Computed values

formula & space group & case & theory & remark & theoretical bandgap energy [eV] & experiment \\
\hline
NiAgAl$_4$ & P4/mmm, #123 & - & DFT-LDA & - & 0.0 & - \\
In3Al2Ga2SbAs6 & Cm & - & PBEsol+D3 & - & 0.0 & - \\
BiPO$_4$ & Cmcm, #63 & - & HSE & - & 5.2 & BiPO4 (P21/c): band gap = 3.92 eV (powder, diffuse reflectance) \\
MgAgBi & P4/nmm, #129 & - & WC & - & 0.0 & - \\
Ca2LaNbO6 & R3 & -1% biaxial strain in the (0001) plane & r2SCANh & - & 5.1 & - \\
CdGa$_2$O$_4$ & P$\bar{4}$2m, #111 & -1.2% biaxial strain in the (001) plane & HSE & - & 3.2 & unstrained CdGa2O4 (Fd-3m): band gap = 3.5 eV (powder, diffuse reflectance) \\
W5Ti3 & Pm & - & HSEsol & - & 0.0 & - \\
InAl$_3$Sb$_4$ & I$\bar{4}$2m, #121 & - & DD-r2SCANH & - & 1.7 & - \\
Ca$_2$CuSnN & P4/mmm, #123 & - & HSE & - & 0.0 & - \\
Sn$_3$SiGe$_4$ & Cm, #8 & -3% uniaxial strain along [001] & HSE & - & 0.0 & - \\
MgZnPbSnS4 & P2/m & +1.2% uniaxial strain along [010] & BLYP+D3 & - & 0.0 & - \\
Hg$_6$ZnS$_2$Se$_5$ & R3m, #160 & +3.38% shear strain between [0001] and [1-100] & mBEEF & - & 0.0 & - \\
Sn$_2$GeSe$_6$ & R$\bar{3}$, #148 & - & HSE06+D3(BJ) & - & 0.9 & - \\
Na2TlPSe4 & I-42m & at 6 GPa & r2SCAN+SOC & - & 2.0 & - \\
Zr$_2$S & Cmcm, #63 & - & HSEsol & - & 0.0 & - \\
HfTaO$_4$ & I4$_1$md, #109 & - & HSE & doubtful: the run may have ended in a false, metastable or unconverged electronic or spin state & 0.0 & - \\
NaCa$_3$Zn$_2$ & P4mm, #99 & on the lattice of SrCa3Zn2 & PBEsol+U+SOC & - & 0.0 & - \\
TaGeSi & F222 & - & LAK & - & 0.0 & TaGeSi (phase not stated): band gap = 0 eV (metallic, no gap) \\
In$_4$GaAsSb$_4$ & Imm2, #44 & at 6 GPa & DFT-LDA & - & 0.0 & - \\
PbZnSe$_2$ & Pmn2$_1$, #31 & on the lattice of HgZnSe2 & GW (G0W0 from r2SCAN) & doubtful: a control may not isolate what it is meant to, or may not be quite as described & 1.1 & - \\
ZnTl$_2$SnAs$_4$ & I$\bar{4}$2m, #121 & on the lattice of ZnIn2SnAs4 & r2SCAN50 & - & 1.6 & - \\
GeSn$_4$C & Cm, #8 & - & HSE & - & 0.0 & - \\
chalcopyrite AgGaTe$_2$ & - & -2.25% uniaxial strain along [110] & DD-RSH-CAM & - & 1.4 & unstrained AgGaTe2 (chalcopyrite, I-42d): band gap = 1.32 eV (298 K, direct) \\
Nb$_2$MoO$_8$ & P1, #1 & +2.4% biaxial strain in the (001) plane, other dimensions held & HSE & - & 3.5 & - \\